First-principles data

Task: estimate the r2SCAN+D3(BJ)+SOC result for Ta₂ZrN₃ in I4/mmm.
Answer: density of states N(E) averaged over approximately E_F ± 0.2 eV 0.358 states/eV per atom

Q: What does LAK give for TaHfN₂ in P-6m2 (under 2 GPa pressure)?
A: The density of states N(E) averaged over approximately E_F ± 0.2 eV is 0.320 states/eV per atom and the average Fermi velocity is 5.010 10⁵ m/s.

Task: estimate the DFT-PBEsol result for Ti3VC2N2 in R3m.
Answer: density of states N(E) averaged over approximately E_F ± 0.2 eV 0.405 states/eV per atom

In the lab, Co (Im-3m) shows an ordered moment of 1.7 μB (film, for Co).
Q: What does DFT-PBE give for bcc cobalt?
A: The density of states N(E) averaged over approximately E_F ± 0.2 eV is 1.402 states/eV per atom, the average Fermi velocity is 3.477 10⁵ m/s, the spin polarization ratio near the Fermi energy is -79.35 % and the max. atomic spin moment m_s is 1.814 μB.

Task: estimate the DFT-PBE result for AlNi₂Hf₂ in P4/mbm (+1.6% (001) biaxial strain).
Answer: density of states N(E) averaged over approximately E_F ± 0.2 eV 0.606 states/eV per atom, total energy per atom referenced to zero strain 4.124 meV/atom and mean in-plane normal stress in the tension-positive convention 2.942 GPa

Task: estimate the DFT-r2SCAN result for TlSr in Pm-3m.
Answer: density of states N(E) averaged over approximately E_F ± 0.2 eV 0.520 states/eV per atom and average Fermi velocity 8.770 10⁵ m/s

Task: estimate the DFT-r2SCAN result for MoZrCN in P3m1 (+4.5% shear deformation between [0001] and [11-20]).
Answer: density of states N(E) averaged over approximately E_F ± 0.2 eV 0.680 states/eV per atom and average Fermi velocity 3.293 10⁵ m/s

Q: What does DFT-PBEsol give for TaHfC₂ in P4/mmm?
A: The density of states N(E) averaged over approximately E_F ± 0.2 eV is 0.266 states/eV per atom and the average Fermi velocity is 8.009 10⁵ m/s.

Task: estimate the WC result for NbTa₂ZrN₄ in Cmmm (under 1.5 GPa pressure).
Answer: density of states N(E) averaged over approximately E_F ± 0.2 eV 0.384 states/eV per atom

Task: estimate the DFT-PBE result for RuAl₃Ta₄ in Im-3m (at the lattice parameters of Sc₄Al₃Ru).
Answer: density of states N(E) averaged over approximately E_F ± 0.2 eV 1.130 states/eV per atom

Q: What does DFT-PBEsol give for Hg₃CuS₄ in Pmm2 (+1% (010) biaxial strain)?
A: The density of states N(E) averaged over approximately E_F ± 0.2 eV is 0.407 states/eV per atom, the total energy per atom referenced to zero strain is 1.189 meV/atom and the mean in-plane normal stress in the tension-positive convention is 0.886 GPa.

Task: estimate the DFT-PBEsol result for TaNbMo2P4 in P3m1.
Answer: density of states N(E) averaged over approximately E_F ± 0.2 eV 0.453 states/eV per atom

Task: estimate the rev-vdW-DF2 result for Cd₄SnSeTe₄ in R3m (at the lattice parameters of SnGe₄SeTe₄).
Answer: density of states N(E) averaged over approximately E_F ± 0.2 eV 0.229 states/eV per atom

Task: estimate the LAK result for VTi₂Hf₂N₅ in I4/mmm (remark: doubtful: the cells may be in different spin or electronic states, so their differences needn't come from the stated change).
Answer: density of states N(E) averaged over approximately E_F ± 0.2 eV 0.455 states/eV per atom

Task: estimate the DFT-PBE result for Pd₃NiGe₄ in Pm (+2.4% (001) biaxial strain).
Answer: density of states N(E) averaged over approximately E_F ± 0.2 eV 0.273 states/eV per atom, total energy per atom referenced to zero strain 8.554 meV/atom and mean in-plane normal stress in the tension-positive convention 3.460 GPa

Task: estimate the SCAN result for BiTaK₂O₆ in P4/mmm (under 4 GPa pressure) (remark: doubtful).
Answer: density of states N(E) averaged over approximately E_F ± 0.2 eV 0.078 states/eV per atom

Q: What does DFT-PBE give for YCdSn2 in Amm2?
A: The density of states N(E) averaged over approximately E_F ± 0.2 eV is 0.587 states/eV per atom and the average Fermi velocity is 5.104 10⁵ m/s.

Q: What does DFT-PBE give for Al₇Ni in C2/m (-0.75% (001) biaxial strain) (remark: doubtful: the k-mesh, or the interpolation on it, may be too coarse)?
A: The density of states N(E) averaged over approximately E_F ± 0.2 eV is 0.399 states/eV per atom.

Task: estimate the TPSS result for Sn2AsI in R-3m (remark: doubtful).
Answer: density of states N(E) averaged over approximately E_F ± 0.2 eV 0.128 states/eV per atom

Task: estimate the DFT-PBEsol result for ordered Ta₀.₂Nb₀.₈N in R-3m (under 4 GPa pressure).
Answer: density of states N(E) averaged over approximately E_F ± 0.2 eV 0.449 states/eV per atom

Q: What does DFT (LDA) give for VSnSe4 in P-3m1?
A: The density of states N(E) averaged over approximately E_F ± 0.2 eV is 0.454 states/eV per atom, the spin polarization ratio near the Fermi energy is 61.42 % and the max. atomic spin moment m_s is 1.137 μB.

Q: What does DFT (LDA) give for ordered Sn₀.₂₅Si₀.₇₅ in P3m1 (at the lattice parameters of GeSi₃)?
A: The density of states N(E) averaged over approximately E_F ± 0.2 eV is 0.091 states/eV per atom, the Hill-averaged shear modulus G_H is 44.50 GPa, the E_VRH is 119.3 GPa, the elastic stiffness constant C11 is 185.3 GPa, the elastic stiffness constant C12 is 107.6 GPa and the elastic stiffness constant C13 is 72.36 GPa.

Task: estimate the DFT-PBE result for Zr₂CAl MAX phase.
Answer: density of states N(E) averaged over approximately E_F ± 0.2 eV 0.334 states/eV per atom

Task: estimate the PW91 result for MoTaS₄ in P-6m2.
Answer: density of states N(E) averaged over approximately E_F ± 0.2 eV 0.387 states/eV per atom